First-principles data

| Formula | Symmetry | System | Functional | Computed VBM–CBM gap [eV] | experiment |
|---|---|---|---|---|---|
| SnSi₂O₆ | C222 | - | PBEsol | 3.28 | - |
| CdSnS₂ | P-6m2 | - | HSE06 | 0.00 | - |
| PbSnPSb | R3m | - | revPBE+D3(BJ) | 0.42 | - |
| Hf₃SnO₈ | Amm2 | - | PBE | 2.84 | - |
| BaZrO₃ (barium zirconate) | P4mm | pressure: 8 GPa | GW (G₀W₀@PBE) | 4.78 | BaZrO3 (cubic perovskite, Pm-3m) at ambient pressure: band gap 4.76 eV (UV-visible transmittance) |
| ordered Sn₀.₅Si₀.₅O₂ | P2₁ | - | HSE06@PBE | 4.28 | - |
| PbCd₂SeTe₂ | Imm2 | pressure: 2 GPa | HSE06@PBE | 1.50 | - |
| ordered In₀.₁₂₅Ga₀.₃₇₅Al₀.₅N | Cm | - | PBEsol0 | 4.03 | - |
| TiO₂ (titanium dioxide) | P3₂21 | - | PBE0 | 5.63 | TiO2 (phase not stated): band gap 3.2 eV (bulk) |
| Pt₅Pd₃Si₈ | Pm | ε_[001] = -2%, uniaxial | PBEsol | 0.00 | - |
| wurtzite ZnS | P63mc | - | r²SCAN | 3.00 | band gap 3.91 eV (2H, 2 K, gap at Gamma) |
| Al₃B₅C | Amm2 | +3% equibiaxial strain in (001) | PBE | 0.00 | - |
| ZnGeO₂ | Cmc2₁ | - | HSE06@PBE | 2.45 | - |
| GeSi₂O₆ | C2 | -4.5% (001) biaxial strain, out-of-plane dimension fixed | HSE06@PBE | 6.83 | - |
| HfTi2C3 | C2/m | -1% uniaxial strain along [100] | PBEsol | 0.00 | - |
| Y₄PSe₃ | Pm-3m | in the Y₄PS₃ lattice | PBEsol | 0.00 | - |
| Sr₂ZrRuO₆ | Pmna | - | vdW-DF2 | 0.00 | - |
| Pb₃Zr₂TiO₉ | Pm | - | PBE | 2.53 | - |
| BaHgGeSe₄ | Ama2 | shear strain of +3.6% between the [001] and [010] directions | PBE | 1.35 | unstrained BaHgGeSe4 (Ama2): optical gap 2.49 eV (at an unstated temperature) |
| ordered Ca₀.₅Sr₀.₅O₂ | I422 | ε_[001] = +3%, uniaxial | GW (G₀W₀@PBEsol) | 4.80 | - |
| YNbO4 | P21 | - | PBE | 2.63 | YNbO4 (C2/c): band gap 4.4 eV (transmittance) |
| LuAl₃O₆ | R3 | - | PBE+D3 | 4.87 | - |
| tetragonal strontium titanate | - | -3% equibiaxial strain in (001) | GLLB-SC | 4.18 | unstrained SrTiO3 (perovskite, I4/mcm): band gap 3.26 eV (single crystal, 3 K, optical absorption) |
| ordered Mg₀.₅Zn₀.₅O | P3m1 | - | LDA+U | 2.25 | Mg0.5Zn0.5O (alloy): band gap 4.5 eV (film) |
| glaserite K₁.₅Na₀.₅SO₄ | - | pressure: 5 GPa | PBE0@PBE | 8.93 | - |
| Mg₂SnBr₆ | - | ultrathin sheet, -1.6% in-plane biaxial strain | PBEsol | 2.74 | - |
| LiNbO₃ (lithium niobate) | Amm2 | - | HSE06@PBE | 4.32 | LiNbO3 (ferroelectric, R3c): optical gap 3.78 eV (direct, optical absorption) |
| ordered MoS₀.₅Se₁.₅ | P-3m1 | +1.6% (0001) biaxial strain, out-of-plane dimension fixed | HSE06@PBE | 0.90 | - |
| ordered GaTe₀.₅Se₀.₅ | P6₃mc | - | PBE0@PBE | 1.50 | GaTe0.5Se0.5 (alloy, monoclinic, C2/m): band gap 1.8 eV (nanostructure, photoluminescence) |
| Ge₃Hf₃N₈ | Pm | - | HSE06 | 2.73 | - |
| SrYIr₄C₄ | F222 | pressure: 4 GPa | PBE | 0.00 | - |
| CsAsF₆ (cesium hexafluoroarsenate) | R-3 | - | r²SCAN | 6.78 | - |